Ag2CuGeTe4 (space group I-42m, No. 121) was studied in PET-OMat-S (machine-learned potential) (remark: without LO-TO splitting), where its maximum zone-center phonon frequency (no LO-TO splitting) equals 199 cm^-1. Al3B2P3Sb2 (space group R3m, No. 160) (at the lattice parameters of Al3B2P3As2) was studied in HSE06, where its near-Fermi-level density of states (DOS, window half-width ≈ 0.2 eV) equals 0.097 states/eV per atom. InAl4As2Sb3 (space group Cm, No. 8) was studied in PBEsol, where its volume equals 27.3 Å^3/atom. Mg3ZnSe4 (space group R-3m, No. 166) was studied in PET-OMAD-S (machine-learned potential), where its c44 equals 38.34 GPa, its Voigt-Reuss-Hill Poisson ratio ν_VRH equals 0.263, its longitudinal wave velocity of the polycrystalline aggregate equals 4.939 km/s, its speed of sound (shear waves, polycrystal) equals 2.801 km/s and its θ_D^el equals 343.1 K. CoPS (space group Pmn21, No. 31) (uniaxially strained by +1% along [100]) was studied in r2SCAN, where its computed E_g^dir equals 1.169 eV. Within PBEsol, Ba3In4O9 (space group R3, No. 146) is found to have a minimum optical phonon frequency ω_min at the Γ point (imaginary modes negative) of 26.44 cm^-1, a mean clamped-ion dielectric constant of 4.823, a directionally averaged long-wavelength refractive index of 2.196 and a birefringence n_∥ − n_⊥ relative to the optic axis of 0.040. Sc2ZnHfO6 (space group R3, No. 146) was studied in HLE16 (remark: doubtful), where its orientationally averaged effective hole mass (harmonic average) equals 2.839 m₀. Within PBEsol, CaIrGaSi (space group R3m, No. 160) is found to have a bulk modulus K of 92 GPa. Within r²SCAN50, SnSi3 (space group R3m, No. 160) is found to have a volume of 22.8 Å^3/atom. Experimentally, MgTe (F-43m) has a band gap of 3.5 eV (quoted in the Experimental column of Table 1). Within HSE06, MgTe (space group P42/mnm, No. 136) is found to have a computed E_g^dir of 3.276 eV. Within r2SCAN, Ti2Ge (space group P-62m) is found to have an enthalpy of formation of -0.68 eV atom⁻¹. Within MACE-MPA-0 (machine-learned potential), PtPdCu6 (space group P4/mmm, No. 123) is found to have a c44 of 88.05 GPa, a Voigt-Reuss-Hill Poisson ratio ν_VRH of 0.329, a longitudinal wave velocity of the polycrystalline aggregate of 4.511 km/s, a speed of sound (shear waves, polycrystal) of 2.275 km/s and a θ_D^el of 323.5 K. Within optB88-vdW, TaCo3Al2 (space group P4/mmm) is found to have a volume of 12.4 Å^3/atom. Measurements on unstrained AgInSe2 (chalcopyrite, I-42d) find a = 6.102, c = 11.69 Å (298 K) and a density of 5.81 g/cm³ (X-ray). Within HSE06, chalcopyrite AgInSe2 (space group I-42d, No. 122) (uniaxially strained by -3% along [110]) is found to have a lattice parameter along the a axis of 6.076 Å, a length of lattice vector c of 12.14 Å, a density of 5.642 g cm⁻³, an average nearest-neighbor distance ⟨d_NN⟩ of 2.614 Å, a shortest Se nearest-neighbour distance of 2.598 Å and a longest Se bond length in the first coordination shell of 2.662 Å. MgZnGa (space group I4mm, No. 107) was studied in LDA, where its enthalpy of formation equals -0.03 eV atom⁻¹. In experiments on Sb2O5 (C2/c), the volume is 11.37 Å³/atom (diffraction). Sb2O5 (space group C2/c) was studied in r²SCAN-L, where its volume equals 11.6 Å^3/atom. ScRh2Ag (space group P4/mmm, No. 123) was studied in BEEF-vdW, where its minimum optical phonon frequency ω_min at the Γ point (imaginary modes negative) equals 98.08 cm^-1. anti-Ruddlesden-Popper Sr4Sb2O (space group I4/mmm, No. 139) was studied in PBEsol+SOC, where its orientationally averaged effective hole mass (harmonic average) equals 0.235 m₀. MgCu2GeTe4 (space group I-42m, No. 121) (+4.5% (001) biaxial strain) was studied in r2SCAN, where its volume equals 29.3 Å^3/atom. C54 RuAl2 (uniaxially strained by -0.75% along [010]) was studied in LAK, where its volume equals 13.9 Å^3/atom. Within PBEsol, BaMg3La2 (space group P4/mmm, No. 123) (uniaxially strained by -4.5% along [110]) is found to have a volume of 31.8 Å^3/atom. RbYIn2Cl6 (space group R3) was studied in PBEsol, where its bulk modulus K equals 14 GPa. LiIrSe2 (space group R-3m, No. 166) (at the lattice parameters of LiIrS2) was studied in r2SCAN, where its average nearest-neighbor distance ⟨d_NN⟩ equals 2.495 Å and its average Se-site bond length (6 nearest neighbors) equals 2.528 Å. Within HSE06, LaSnC (space group P4/nmm, No. 129) is found to have a near-Fermi-level density of states (DOS, window half-width ≈ 0.2 eV) of 0.481 states/eV per atom.